[PBEsol] MAX-phase Mo2GaC: density of states N(E) averaged over approximately E_F ± 0.4 eV = 0.571 states/eV per atom
[PBE] Mg3P2 (space group No. 224), (111) facet, 13.9 Å thick film: ionisation energy = 4.35 eV
[LDA] Ni3In2Bi2 (space group No. 12), (001) facet, 5.1 Å thick film: work function Φ = 4.36 eV
[PW91] α-BeO, (11-20) facet, 10.8 Å thick film: ionisation energy = 7.39 eV
[r²SCAN+D3(BJ)] In2GaSeS3 (space group No. 156): length of lattice vector a = 3.946 angstrom, cell parameter along the c axis = 12.79 angstrom
[PBEsol] HfTiO4 (space group Pmc21): compression modulus = 46 GPa; vs experiment: HfTiO4 (columbite-type (alpha-PbO2), disordered cations, Pbcn): bulk modulus 147 GPa (ceramic, 300 K, high-pressure x-ray diffraction)
[PBE+D3(BJ)] InGaPAs (space group R3m), neutral In vacancy, 28-atom cell, from the pure elements: formation energy = 2.49 eV
[r²SCAN] ordered In0.4Ga0.4Al0.2P0.2As0.8 (space group No. 8): m_e* = 0.07 mₑ
[PBE] A15 Nb3Pb (space group Pm-3n), Ag substituting for Pb, 1 in 8: length of lattice vector a = 5.351 angstrom, ⟨d_NN⟩ (dopant site, 12-fold coordination) = 2.954 angstrom, relative change in volume per atom = -0.873 %
[r²SCAN] ScAlO3 (space group R3c), Ge substituting for Al, 1 in 8: ΔE_sub = 6.60 eV
[PBEsol] CaCu5-type SrCu5: atomic volume = 15.3 Å³/atom; vs experiment: volume 16.21 Å³/atom (diffraction)
[r²SCAN] Pd3Li3Al2 (space group No. 25), O_i^{0}, 32-atom supercell: density of states N(E) averaged over approximately E_F ± 0.4 eV = 0.338 states/eV per atom
[PBEsol] Mg2ZnO3 (space group No. 164), (10-10) facet, 5.1 Å thick film (remark: doubtful: it includes the strain energy of another functional's geometry): surface energy σ = 2.32 J/m^2
[PET-OMat-S (machine-learned potential)] ordered AlAs0.5Sb0.5 (space group No. 160), Al_As^{0}, 28-atom supercell, referenced to the pure elements: formation energy = 2.87 eV
[MACE-MPA-0 (machine-learned potential)] Hf2RuNi (space group P4/mmm), (110) surface, 9.1 Å film: surface energy σ = 1.68 J/m^2
[r²SCAN] YScInN3 (space group No. 44), (100) facet, 10.0 Å thick film: ionisation energy = 3.82 eV
[r²SCAN] L10 PdAu (space group No. 123): mixing energy relative to Au and Pd in the Fm-3m structure = -97.83 meV/atom
[LDA] Sb2Te3 (space group No. 62): calculated maximum gap around the Fermi energy = 0.241 eV, calculated E_LUMO − E_HOMO = 0.241 eV; vs experiment: Sb2Te3 (R-3m): band gap 0.28 eV
[PET-OMat-S+D3(BJ) (machine-learned potential)] HfSn2S5Se (space group No. 8): formation enthalpy = -0.84 eV atom⁻¹
[PBE] BaCa2F6 (space group No. 71): elastic Debye temperature θ_D = 350.2 K
[PBE] ordered Sc0.4In0.2Al0.4N (space group No. 8): calculated maximum gap around the Fermi energy = 1.664 eV, calculated E_LUMO − E_HOMO = 1.664 eV
[PBE+D4] RbLaS2 (space group No. 166), V_Rb^{0}, biaxially strained by -2% in the (0001) plane, supercell of 28 atoms, pure-element chemical potentials (remark: doubtful: it includes the strain energy of another functional's geometry): formation energy = 3.57 eV
[HSE06@PBE] ordered Ga0.75Al0.25P0.25As0.75 (space group No. 160), P_As^{0} (next to 1 Al and 3 Ga), 32-atom supercell: calculated maximum gap around the Fermi energy = 1.807 eV, calculated E_LUMO − E_HOMO = 1.807 eV
[LDA] PdZn (space group No. 166), Zn_Pd^{0}, 32-atom supercell: average outward displacement of the defect's nearest neighbors = -0.016 angstrom, maximum host-atom displacement = 0.063 angstrom